{"compound": "orthorhombic Al2LiNaS4", "space_group": "#20", "method": "DFT-PBE", "hole mass (harmonic mean over directions) [m_e]": 1.120}
{"compound": "antifluorite dipotassium telluride", "method": "LDA (VWN)", "remark": "doubtful", "hole mass (harmonic mean over directions) [m_e]": 2.343}
{"compound": "SnSiC2", "space_group": "P3m1", "method": "DFT-PBE", "hole mass (harmonic mean over directions) [m_e]": 0.458}
{"compound": "orthorhombic Hf2O8SnTi", "space_group": "#71", "system": "[010] axis strained by +1.5%, remaining dimensions unchanged", "method": "DFT-PBEsol", "hole mass (harmonic mean over directions) [m_e]": 1.900, "energy relative to the unstrained cell [meV/atom]": 3.109, "uniaxial stress, positive in tension [GPa]": 5.958}
{"compound": "NaOH", "space_group": "Pbcm", "method": "mBJ", "remark": "doubtful", "hole mass (harmonic mean over directions) [m_e]": 2.442}
{"compound": "HfZrO4", "space_group": "Pmmn", "method": "AM05", "remark": "doubtful", "hole mass (harmonic mean over directions) [m_e]": 1.129}
{"compound": "monoclinic B4CdLi8O12Sr", "space_group": "#10", "method": "DFT-PBE", "remark": "doubtful", "hole mass (harmonic mean over directions) [m_e]": 7.016}
{"compound": "LiGaO2", "space_group": "P41212", "method": "mBJ", "hole mass (harmonic mean over directions) [m_e]": 2.056}
{"compound": "monoclinic GeMg2O6Si", "space_group": "#8", "method": "DFT (LDA)", "remark": "doubtful", "hole mass (harmonic mean over directions) [m_e]": 6.364}
{"compound": "hexagonal B2NP", "space_group": "#187", "method": "GFN1-xTB (tight binding)", "remark": "doubtful", "hole mass (harmonic mean over directions) [m_e]": 0.207}
{"compound": "rhombohedral PbNb2O6 (lead niobate)", "space_group": "#146", "system": "biaxial ε∥ = -0.5%, (0001) plane", "method": "DFT-PBEsol", "hole mass (harmonic mean over directions) [m_e]": 2.197}
{"compound": "orthorhombic CrO6W", "space_group": "#35", "system": "+3.6% shear deformation between [010] and [001]", "method": "DFT-PBE", "remark": "doubtful", "hole mass (harmonic mean over directions) [m_e]": 1.872}
{"compound": "tetragonal Ca2O6SnTi", "space_group": "#123", "method": "DFT-PBE", "remark": "doubtful", "hole mass (harmonic mean over directions) [m_e]": 1.246}
{"compound": "Sn5Ge3O8", "space_group": "Imm2", "system": "+2.25% biaxial strain in the (001) plane, other dimensions held", "method": "rVV10", "remark": "doubtful", "hole mass (harmonic mean over directions) [m_e]": 1.484}
{"compound": "trigonal Ge2SbScSe5", "space_group": "#156", "method": "vdW-DF-C09", "hole mass (harmonic mean over directions) [m_e]": 0.406}
{"compound": "sphalerite zinc monoselenide", "method": "DFT-PBEsol", "hole mass (harmonic mean over directions) [m_e]": 0.219, "measured": "hole mass 0.6 m_e (zincblende)"}
{"compound": "orthorhombic B3GaN2P2", "space_group": "#25", "method": "PBE+D3(BJ)", "hole mass (harmonic mean over directions) [m_e]": 0.526}
{"compound": "trigonal S4SiSn", "space_group": "#156", "method": "DFT-PBE", "hole mass (harmonic mean over directions) [m_e]": 0.640}
{"compound": "triclinic Nb2O12Si3Zr", "space_group": "#1", "method": "DFT-PBEsol", "hole mass (harmonic mean over directions) [m_e]": 2.911}
{"compound": "tetragonal HfO2PbS", "space_group": "#123", "method": "DFT-r2SCAN", "remark": "doubtful", "hole mass (harmonic mean over directions) [m_e]": 0.288}
{"compound": "kesterite Ag2Se4SiZn", "method": "DFT-r2SCAN", "remark": "doubtful", "hole mass (harmonic mean over directions) [m_e]": 0.438}
{"compound": "trigonal SiC (carborundum)", "space_group": "#156", "system": "uniaxial strain ε = +3% along [0001]", "method": "DFT-PBEsol", "hole mass (harmonic mean over directions) [m_e]": 0.602, "energy relative to the unstrained cell [meV/atom]": 15.01, "uniaxial stress, positive in tension [GPa]": 15.22, "measured": "SiC (6H, P63mc): hole mass 1 m_e (p-type, Hall measurements)"}
{"compound": "rhombohedral Al2AsSb", "space_group": "#160", "method": "PBE+D3(BJ)", "hole mass (harmonic mean over directions) [m_e]": 0.201}
{"compound": "InGa5Se4S2", "space_group": "Cm", "method": "PBE+D3", "hole mass (harmonic mean over directions) [m_e]": 0.253}
{"compound": "1T-hafnium(IV) sulfide", "method": "DFT (LDA)", "hole mass (harmonic mean over directions) [m_e]": 0.589}
{"compound": "trigonal Ga2InP3", "space_group": "#156", "system": "biaxial ε∥ = +0.5%, (0001) plane", "method": "GLLB-SC", "hole mass (harmonic mean over directions) [m_e]": 0.246}
{"compound": "trigonal S2SeZn3", "space_group": "#156", "system": "under 6 GPa", "method": "DFT-PBE", "hole mass (harmonic mean over directions) [m_e]": 0.339}
{"compound": "hexagonal B2InN3", "space_group": "#193", "method": "r2SCAN+rVV10", "hole mass (harmonic mean over directions) [m_e]": 1.089}
{"compound": "3R-MoSe2", "space_group": "R3m", "method": "optB88-vdW", "hole mass (harmonic mean over directions) [m_e]": 0.987, "measured": "MoSe2 (P63/mmc): hole mass 0.6 m_e (monolayer, 80 K, micro-ARPES)"}
{"compound": "Si2C3", "space_group": "I-4m2", "system": "-2.4% uniaxial strain along [001]", "method": "DFT-PBEsol", "remark": "doubtful", "hole mass (harmonic mean over directions) [m_e]": 0.655}
{"compound": "trigonal C2HfSi", "space_group": "#156", "method": "DFT-PBEsol", "hole mass (harmonic mean over directions) [m_e]": 0.927}
{"compound": "cubic Ag2Cl6LiSc", "space_group": "#225", "system": "under 6 GPa", "method": "AM05", "hole mass (harmonic mean over directions) [m_e]": 1.169}